Computed values

Compound	Space group	Case	Functional	Result	expt.
PdAu2Zn2	I4/mmm	no spin	r2SCAN	average volume per atom 15 Å3/atom	-
melilite-type Ca2MgSi2O7	-	-	HSE06	average volume per atom 13 Å3/atom	volume = 12.82 Å³/atom (348 K, diffraction)
Na2NiTiO4	P2/m	-	r2SCAN	D_calc 4.33 g/cc; formation energy ΔEcp relative to the most competing phases 10 meV per atom; E_coh per atom 5.13 eV atom⁻¹	Na2NiTiO4 (NaFeO2 type, R-3m): density = 4.29 g/cm³ (X-ray density)
CoNi5	P-62m	-	r2SCAN	maximum local magnetic moment 2.09 μB; μ0M 1.02 T; abs(P(EF)) 77 %; energy of the lowest non-ferromagnetic order relative to the ferromagnetic state 65 meV per magnetic atom	-
Pb2CdO2Cl2	C2/m	-	HSE06	theoretical VBM–CBM gap 3.4 eV	-
Hf2Ir6B	P4/mmm	-	r2SCAN	average volume per atom 15 Å3/atom	-
Mn3AuN	Pm-3m	-	r2SCAN	compression modulus 152 GPa	-
LiSc3C4	Immm	-	r2SCAN	D_calc 3.38 g/cc; formation energy ΔEcp relative to the most competing phases 13 meV per atom; E_coh per atom 5.99 eV atom⁻¹; DOS at EF 0.44 per eV per atom	-
RhRuBr6	P-31m	-	r2SCAN+rVV10	D_calc 5.27 g/cc; E_coh per atom 3.12 eV atom⁻¹	-
Ca2RuH6	Fm-3m	-	r2SCAN	average volume per atom 10 Å3/atom	-
OH2I2	P21	-	r2SCAN+D4	formation energy from the elements -0.6 eV atom⁻¹	-
MnCrSbO6	P312	-	r2SCAN	formation energy from the elements -1.9 eV atom⁻¹	-